DFT results

compound & symmetry & case & method & computed VBM–CBM gap [eV] & experiment \\
\hline
Nb2Mg & I4/mmm & - & r2SCAN & 0.0 & - \\
KMnBiCl$_{6}$ & P312 & opposite spins on successive (10$\bar{1}$0) layers & PBEsol & 2.4 & - \\
orthorhombic barium disilicide & - & - & AM05 & 0.8 & band gap = 1.3 eV \\
HfSn$_{2}$S$_{2}$Se$_{4}$ & Cm & +2.4% [010] uniaxial strain, lateral dimensions fixed & vdW-DF-cx & 0.4 & - \\
Rb$_{2}$CoF$_{4}$ & I4/mmm & +2% [110] uniaxial strain & PBEsol & 0.0 & - \\
PbMgSe$_{2}$ & Pmmn & - & HSE06 & 1.6 & - \\
Na$_{2}$YBiTe$_{4}$ & P2/m & - & N12-SX & 2.0 & - \\
CuNbO3 & C2/m & - & HSE06 & 2.4 & band gap = 2.0 eV \\
SbNiF6 & R-3 & at 6 GPa & WC & 0.0 & - \\
Ba$_{3}$GeS$_{4}$ & P4/mmm & - & HSE06 & 1.9 & - \\
C$_{20}$H$_{20}$F$_{6}$O$_{4}$PS$_{12}$ & P$\bar{1}$ & -1.5% [010] uniaxial strain & HSE06+D3(BJ) & 0.0 & - \\
ScHf$_{2}$N$_{3}$ & P$\bar{3}$m1 & - & HSE06 & 0.0 & - \\